DFT results

When Ag₂GeS₃ in Cmc2₁ (biaxially strained by +0.8% in the (100) plane) is calculated with hybrid DFT (HSE06), the theoretical E_g is 1.70 eV. In experiments on unstrained Ag2GeS3 (Cmc21), the band gap is 2.04 eV (powder, UV-vis diffuse reflectance).
When the Rh-Co-Ru compound Rh₃Co₄Ru in Cm is calculated with hybrid DFT (HSE06), the theoretical E_g is 0.00 eV.
When CGe₆Si₅ in P3m1 (+1.5% [0001] uniaxial strain) is calculated with GFN1-xTB (tight binding), the theoretical E_g is 0.00 eV.
When rhodium germanide (Rh₈Ge) in I4/mmm is calculated with hybrid DFT (HSE06), the theoretical E_g is 0.00 eV.
When the Ta-Nb compound Ta₅Nb₄ in Fmmm is calculated with hybrid DFT (HSE06), the theoretical E_g is 0.00 eV.
When lead cobalt fluoride (PbCoF₄) in C2/m is calculated with LAK, the theoretical E_g is 2.05 eV.
When O₅SSn₂ in P-42₁c is calculated with hybrid DFT (HSE06), the theoretical E_g is 4.60 eV.
We ran LAK on the Hf-Pd-Ag-Au compound Hf₄Pd₂AgAu₅ in I4mm (I4mm chemical order, 40% hetero-pairs) and found that its theoretical E_g is 0.00 eV.
When potassium rubidium silver oxide (KRb₂Ag₃O₆) in C2/m is calculated with DFT (PBEsol), the theoretical E_g is 0.69 eV.
When ordered Sn₀.₂Ge₀.₈Se in C2/m (-1% [100] uniaxial strain) is calculated with hybrid DFT (HSE06), the theoretical E_g is 0.00 eV.
When C54 titanium digermanide (+1% [100] uniaxial strain) is calculated with hybrid DFT (HSE06), the theoretical E_g is 0.00 eV. When unstrained TiGe2 (Fddd) is measured, the band gap is 0 eV (metallic, no gap).
We ran SG4 on Cu9In2Ge in I4/mmm (I4/mmm order with 67% unlike pairs) and found that its theoretical E_g is 0.00 eV.
When the Mn-Fe-Co-Ni compound Mn₃FeCo₂Ni₆ in Pmm2 (biaxially strained by -1% in the (001) plane) is calculated with HISS, the theoretical E_g is 0.00 eV.
When CoNiInSb in Pmma (-1.5% biaxial strain in the (100) plane) is calculated with hybrid DFT (HSE06), the theoretical E_g is 0.00 eV.
When Ba₂BiOPZn₂ in Cm is calculated with DFT (PBEsol) (remark: doubtful: the gap is so narrow that the bands may be crossed or inverted), the theoretical E_g is 0.08 eV.
We ran vdW-DF on CaH₂S₂ in P-3m1 (in the SrH₂S₂ lattice) and found that its theoretical E_g is 3.64 eV.
When InAlSb2 in R3m (-2% biaxial strain in the (0001) plane) is calculated with DFT (r2SCAN), the theoretical E_g is 0.79 eV.
When cadmium manganese sulfide (CdMnS₂) in Cm (+1% equibiaxial strain in (100), other strain components zero) is calculated with hybrid DFT (HSE06), the theoretical E_g is 2.68 eV. In experiments on unstrained Mn0.5Cd0.5S (alloy), the optical gap is 2.24 eV (powder, direct-gap plot, (αhν)^2, diffuse reflectance Tauc plot).
When Eu₂O₂Se in P-3m1 (in the Eu₂O₂S lattice) is calculated with PBEsol+SOC, the theoretical E_g is 0.00 eV.
When the Sc-Mn-Co compound Sc₂MnCo₃ in Cmmm (in the Sc₂MnRh₃ lattice) is calculated with DFT (PBEsol), the theoretical E_g is 0.00 eV.
When the La-Tl compound La₃Tl in Pm-3m is calculated with hybrid DFT (HSE06), the theoretical E_g is 0.00 eV. Experiment gives La3Tl (Pm-3m) a band gap of 0 eV (L1_2, AuCu3 type, a metal, no gap).
When ordered Hf₀.₇₅Zr₀.₂₅O₂ in I-42m (biaxially strained by +1% in the (001) plane) is calculated with LAK, the theoretical E_g is 4.98 eV.
When the Fe-Pd-Ni compound FePd₄Ni₄ in C2/m (biaxially strained by +1% in the (100) plane) is calculated with hybrid DFT (HSE06), the theoretical E_g is 0.00 eV.
When C6H12N2PdS4 in P-1 (-3% biaxial strain in the (100) plane, other dimensions held) is calculated with DSH, the theoretical E_g is 4.75 eV.